DFT results

According to r²SCAN+rVV10, LiNbIrAl [F-43m] has a ρ of 9.22 g cm⁻³, a formation energy with respect to competing phases of -136 meV per atom and a crystal binding energy relative to isolated atoms of 5.65 eV atom⁻¹.
According to HSE06, BiRhSe [P2$_{1}$3, No. 198] has a calculated band-gap energy of 0.72 eV.
At the derived from HSE06, and from the study of self-trapping (r²SCAN+rVV10, with the carrier's self-interaction removed), with any spin-orbit correction level, GeSe$_{2}$ [Fdd2, No. 43] shows a calculated bandgap with any SOC correction, minus the depth of the hole polaron level of 2.02 eV.
According to r2SCAN, KLiTiSiO5 [P4/nmm] has a ΔH$_{f}$ of -2.86 eV atom⁻¹.
At the r²SCAN+U+rVV10 level, the (101) facet of TiF$_{4}$ [I4$_{1}$/a, No. 88] shows an IP of 10.84 eV.
At the PBEsol level, Ca$_{6}$Zn$_{2}$As$_{2}$Se$_{5}$ [R-3m, No. 166] (compare: mixture) shows a V$_{PBEsol}$ of 23.59 Å³/atom and a PBEsol formation energy of -1.585 eV atom⁻¹.
At the r2SCAN level, Sc$_{2}$CI [P6$_{3}$/mmc, No. 194] shows a magnetic moment of 0.00 μB/atom.
According to r2SCAN, Re$_{5}$RuN$_{2}$ [P2/m, No. 10] (remark: with spin-orbit coupling) has a formation energy with respect to competing phases of 42 meV per atom.
At the r2SCAN level, Cu$_{15}$Sb$_{4}$BTe$_{20}$ [P-4, No. 81] shows a ΔH$_{f}$ of -0.07 eV atom⁻¹.
According to r2SCAN, BaTiO3 [P63/mmc] has a magnetic moment of 0.00 μB/atom.
At the HSEsol level, CdGa2S4 [C2] shows a ΔH$_{f}$ of -0.80 eV atom⁻¹.
In experiments on AlN (adamantine, P63mc), the band gap is 6.2 eV (300 K). According to HSE06, AlN [Pbca] has a calculated band-gap energy of 5.30 eV.
At the r²SCAN+rVV10 level, Zn$_{2}$Ga$_{4}$Cr$_{3}$Te$_{12}$ [C2/m, No. 12] (remark: the magnetic order is undecided) shows a maximum on-site magnetic moment of 3.37 Bohr magnetons, a saturation magnetization of 0.19 T, an absolute spin polarisation at the Fermi level of 100 % and an E(lowest non-FM order) − E(FM) of 1 meV per magnetic atom.
At the r2SCAN level, the (0001) facet of Gd$_{12}$CuIn$_{3}$O$_{24}$ [R-3, No. 148] shows a surface formation energy of 1.17 J/m².
According to r2SCAN, Rb$_{2}$NiSe$_{2}$ [Immm, No. 71] has a V/N of 28.1 Å³/atom.
According to r2SCAN, BiP$_{7}$ [P2$_{1}$3, No. 198] has a ρ of 3.03 g cm⁻³ and a crystal binding energy relative to isolated atoms of 3.23 eV atom⁻¹.
According to r2SCAN, Na3BO3 [P21/c] has a ΔH$_{f}$ of -2.14 eV atom⁻¹.
At the r2SCAN level, the (11-21) facet of Ti$_{6}$O$_{2}$N [P-31m, No. 162] shows a vacuum work function of 4.02 eV.
At the r2SCAN level, Li$_{31}$MnO$_{8}$SCl$_{15}$ [P4mm, No. 99] shows a ΔH$_{f}$ of -1.98 eV atom⁻¹.
According to r²SCAN+rVV10, CdBe$_{3}$Se$_{4}$ [Pna2$_{1}$, No. 33] has a ΔH$_{f}$ of -0.86 eV atom⁻¹.
According to DD-r²SCANH, CaMgAlPN$_{4}$ [P3$_{1}$, No. 144] has a calculated band-gap energy of 5.38 eV.
According to r²SCAN+U, GeMo$_{31}$O$_{47}$N [P1, No. 1] has a bulk elastic modulus of 196 GPa.
Experiment gives Ba2Si5N8 (Pmn21) a band gap of 4.43 eV (orthorhombic, powder, diffuse reflection spectroscopy). According to HSE06, Ba2Si5N8 [Pmn21] has a calculated minimum vertical gap between the valence and conduction bands of 4.13 eV and a calculated band gap with SOC of 4.13 eV.
At the r2SCAN level, RhIn$_{3}$ [P4$_{2}$/mnm, No. 136] shows a magnetic moment of 0.00 μB/atom.
At the HSE06 level, Al$_{3}$Si$_{2}$As$_{3}$ [Pmn2$_{1}$, No. 31] (carriers: holes) shows a hole mass m$_{h}$ along the lowest-mass direction with the HSE06 hybrid functional of 0.47 m_0, a largest principal hole effective mass (HSE06) of 0.64 m_0, an assured HSE06 hole DOS effective mass of 0.81 m_0, a HSE06 hole complexity factor of 1.7, an assured HSE06 complexity factor for holes of 1.7 and a minimum same-k energy spacing between the topmost valence band and the next near the valence band maximum in HSE06 of 0.02 eV.
According to r2SCAN, Zn3BeSe4 [P-43m] has a calculated band-gap energy of 2.48 eV.
At the DD-r²SCANH with spin-orbit coupling level, Mg2TaN3 [C2/c] shows a calculated band-gap energy of 3.15 eV.
According to r2SCAN, Na$_{2}$SrLa$_{2}$CdTe$_{2}$O$_{12}$ [P1, No. 1] has a shear modulus of 49 GPa and an E-modulus of 124 GPa.
According to r²SCAN+rVV10, K$_{4}$PtSn$_{9}$ [I4mm, No. 107] has a magnetic moment of 0.00 μB/atom.
According to G₀W₀@r²SCAN (with r²SCAN's spin-orbit coupling added), Pb$_{2}$V$_{2}$O$_{7}$ [C2/m, No. 12] has a calculated direct QP gap (G₀W₀+SOC) of 3.98 eV and a smallest vertical gap minus band gap by single-shot GW including spin-orbit effects of 0.08 eV.
At the r2SCAN level, SrCa$_{3}$CdO$_{5}$ [Immm, No. 71] shows a bulk elastic modulus of 95 GPa.
At the r²SCAN+rVV10 level, KIn$_{2}$AsSe$_{2}$ [R3m, No. 160] shows a V/N of 30.9 Å³/atom.